LiTiO3 (P4mm) by GGA-PBEsol (remark: without LO-TO splitting) => highest optical phonon frequency at Γ 557 cm⁻¹
hexagonal KSr₂AsBr₂ (P6̄m2, #187) by PBE+D3(BJ) (remark: without LO-TO splitting) => highest optical phonon frequency at Γ 191 cm⁻¹
tetragonal Y₂Ga₂AlN₅ (I4mm, #107) by MACE-MPA-0 (machine-learned potential) (remark: without LO-TO splitting) => highest optical phonon frequency at Γ 821 cm⁻¹
monoclinic Mg₅Zn₂O₇ (C2/m, #12), +4.5% uniaxial strain parallel to [010] by GGA-PBEsol (remark: without LO-TO splitting) => highest optical phonon frequency at Γ 577 cm⁻¹
CoPtCu2 (Pmmm) by MACE-MPA-0 (machine-learned potential) (remark: without LO-TO splitting) => highest optical phonon frequency at Γ 221 cm⁻¹
rhombohedral TiBiFe₂O₆ (R3, #146) by PET-OMat-S (machine-learned potential) (remark: without LO-TO splitting) => highest optical phonon frequency at Γ 610 cm⁻¹
Zn (P6/mmm) by GGA-PBE (remark: without LO-TO splitting) => highest optical phonon frequency at Γ 182 cm⁻¹; vs measured: Zn (hcp, P63/mmc): highest zone-centre phonon = 4.57 THz, or 152 cm⁻¹ (80 K, Γ3+ mode)
hexagonal GeSi₃ (P6̄m2, #187), under biaxial strain of +1.5% in the (112̄0) plane by PET-OMAD-S (machine-learned potential) (remark: without LO-TO splitting) => highest optical phonon frequency at Γ 481 cm⁻¹; vs measured: Si0.75Ge0.25 (diamond-type random alloy, Fd-3m): highest zone-centre phonon = 502 cm⁻¹ (film, 300 K, Raman scattering)
CrMoO6 (P4mm) by GGA-PBE (remark: without LO-TO splitting) => highest optical phonon frequency at Γ 1031 cm⁻¹
B1 strontium monotelluride by PET-OMat-S (machine-learned potential) (remark: without LO-TO splitting) => highest optical phonon frequency at Γ 110 cm⁻¹
trigonal AuGaO₂ (P3m1, #156) by GGA-PBE (remark: without LO-TO splitting) => highest optical phonon frequency at Γ 657 cm⁻¹
B1 muriate of potash by MACE-MPA-0 (machine-learned potential) (remark: without LO-TO splitting) => highest optical phonon frequency at Γ 125 cm⁻¹; vs measured: highest zone-centre phonon = 145.4 cm⁻¹
SnSiGe2 (P3m1), +1.2% uniaxial strain along [11-20] by GGA-PBE (remark: without LO-TO splitting) => highest optical phonon frequency at Γ 360 cm⁻¹
tetragonal ScInN₂ (P4/nmm, #129) by PET-MAD-S 1.6 (machine-learned potential) (remark: without LO-TO splitting) => highest optical phonon frequency at Γ 594 cm⁻¹
monoclinic SnZnGe₂N₄ (Cm, #8) by PET-MAD-S 1.6 (machine-learned potential) (remark: without LO-TO splitting) => highest optical phonon frequency at Γ 839 cm⁻¹
cubic MnRuNiGe (F4̄3m, #216) by GGA-PBEsol (remark: without LO-TO splitting) => highest optical phonon frequency at Γ 245 cm⁻¹
ZnN2H4S (P21) by GGA-PBEsol (remark: without LO-TO splitting) => highest optical phonon frequency at Γ 3324 cm⁻¹
4H-SiC (P63mc), +1.2% biaxial strain in the (0001) plane by PET-OMAD-S+D3(BJ) (machine-learned potential) (remark: without LO-TO splitting) => highest optical phonon frequency at Γ 903 cm⁻¹; vs measured: unstrained SiC (3C (zinc blende), F-43m): highest zone-centre phonon = 797.5 cm⁻¹ (292 K, FTIR reflectance)
zinc-blende indium monoarsenide, under biaxial strain of -0.8% in the (001) plane by r2SCAN+D3(BJ) (remark: without LO-TO splitting) => highest optical phonon frequency at Γ 217 cm⁻¹; vs measured: unstrained InAs (F-43m): highest zone-centre phonon = 217 cm⁻¹ (at room temperature, by Raman scattering)
cubic In₄AsSb₃ (P4̄3m, #215) by GGA-PBEsol (remark: without LO-TO splitting) => highest optical phonon frequency at Γ 191 cm⁻¹
V4InC3 (P63/mmc) by PET-OMAD-S (machine-learned potential) (remark: without LO-TO splitting) => highest optical phonon frequency at Γ 685 cm⁻¹
CsCl-type PdLi, under biaxial strain of +2% in the (001) plane by GGA-PBEsol (remark: without LO-TO splitting) => highest optical phonon frequency at Γ 393 cm⁻¹
hexagonal LiHgC₁₂ (P6/mmm, #191) by MACE-MPA-0 (machine-learned potential) (remark: doubtful: it relaxed to a cell whose proportions differ from the given one's by over 8%; without LO-TO splitting) => highest optical phonon frequency at Γ 1423 cm⁻¹
BN (Fmm2), -3% uniaxial strain along [010], other dimensions held by rev-vdW-DF2 (remark: without LO-TO splitting) => highest optical phonon frequency at Γ 1348 cm⁻¹; vs measured: unstrained BN (hexagonal, AA' stacking, P63/mmc): highest zone-centre phonon = 1367 cm⁻¹ (infrared spectroscopy)